First-principles data

AlInSe3 in C2/m, No. 12 / SevenNet-l3i5+D3(BJ) (machine-learned potential) / volume per atom: 25.7 Å^3/atom
lithium tetraselenophosphate (Li3PSe4) in P-43m, No. 215 / LAK / volume per atom: 31.0 Å^3/atom
NbSnTi2 in P4/mmm, No. 123 / WC / volume per atom: 17.7 Å^3/atom
Cs2SN2 in R-3m / HSE06 / volume per atom: 30.0 Å^3/atom
CoW in P4/mmm, No. 123 / GGA-PBEsol / volume per atom: 12.7 Å^3/atom
YSc2InN4 in I4/mmm, +1% uniaxial strain along [110] / r²SCAN / volume per atom: 12.7 Å^3/atom
F6PdPt in R-3, No. 148, uniaxial strain ε = -0.5% along [0001] / r²SCAN / volume per atom: 13.3 Å^3/atom [experiment: unstrained F6PdPt (R-3): volume 13.11 Å³/atom (diffraction)]
Rb2NaRhI4Br2 in C2/m / r²SCAN / volume per atom: 38.5 Å^3/atom
GeK2MgO4 in I-4, No. 82 / r²SCAN / volume per atom: 15.4 Å^3/atom
Ta2W in P4/nmm, No. 129 / GAM / volume per atom: 17.4 Å^3/atom
AuHf in P4/nmm, No. 129 / r²SCAN / volume per atom: 19.3 Å^3/atom
AlGaSb2 in P3m1, No. 156, 3/3 SL / PET-MAD-S 1.6 (machine-learned potential) / volume per atom: 29.2 Å^3/atom
AsCaClO2 in P2_1/m, No. 11 / GGA-PBEsol / volume per atom: 17.5 Å^3/atom
YPdAl2 in Cmcm / SevenNet-l3i5 (machine-learned potential) / volume per atom: 19.2 Å^3/atom
CdHg2S4Zn in Cm, No. 8 / GGA-PBEsol / volume per atom: 23.5 Å^3/atom
Pt5S3Se5Te2 in P3m1, No. 156, at 8 gigapascals / optB88-vdW / volume per atom: 19.4 Å^3/atom